{"compound": "C2GeSi", "space_group": "R3m, No. 160", "system": "at 8 GPa", "method": "r²SCAN+rVV10", "calculated bandgap [eV]": 0.0}
{"compound": "TiSnPt2S8", "space_group": "C2/m, No. 12", "method": "DFT-PBEsol", "ΔEf [eV atom⁻¹]": -0.6}
{"compound": "Fe5Sn2Si", "space_group": "Cmmm, No. 65", "method": "AM05", "remark": "not the ground state", "net magnetic moment μ [Bohr magnetons per atom]": 0.2}
{"compound": "SrBaNb2O6", "space_group": "P4/mmm", "method": "LAK", "mean density of states in a window of roughly ±0.2 eV centred on EF [states/eV per atom]": 0.265}
{"compound": "CuZnSi2O6", "space_group": "P3m1, No. 156", "method": "DFT (r2SCAN)", "ΔEf [eV atom⁻¹]": -1.7}
{"compound": "Sc3PtGa5", "space_group": "P-62m, No. 189", "method": "DFT-PBEsol", "mean density of states in a window of roughly ±0.2 eV centred on EF [states/eV per atom]": 0.255}
{"compound": "C4H5N3S", "space_group": "P-1", "method": "r²SCAN+D3(BJ)", "remark": "doubtful", "length of lattice vector c [Å]": 6.714, "measured": "a = 6.456, b = 6.558, c = 6.791 Å (single crystal, 113 K, single-crystal X-ray diffraction, on the paper's own axes)"}
{"compound": "Y4FeNi3", "space_group": "I4/mmm, No. 139", "method": "DFT-PBEsol", "compression modulus [GPa]": 96}
{"compound": "Zn2Si2AsP2Sb", "space_group": "P1, No. 1", "method": "DFT (r2SCAN)", "mass per unit volume [g/cm³]": 4.313, "average distance from each atom to its closest neighbor [Å]": 2.339, "unit-cell parameter a [Å]": 5.597, "lattice parameter b [Å]": 5.625, "length of lattice vector c [Å]": 6.687, "average of the 4 shortest interatomic distances from the Si site [Å]": 2.369}
{"compound": "CMn2", "space_group": "C2/m, No. 12", "system": "spins parallel", "method": "DFT-PBEsol", "cell volume per atom [Å³ per atom]": 9}
{"compound": "K2ScH5", "space_group": "P4/mmm, No. 123", "method": "DFT (LDA)", "shear modulus (VRH average) [GPa]": 10.52, "VRH Young's modulus [GPa]": 26.30, "c11 [GPa]": 32.71, "c12 [GPa]": 2.91, "c13 [GPa]": 6.85}
{"compound": "CoPtPd2", "space_group": "I-4m2, No. 119", "system": "on the lattice of CoPtNi2", "method": "hybrid DFT (HSE06)", "largest atomic spin magnetic moment [μB]": 2.271}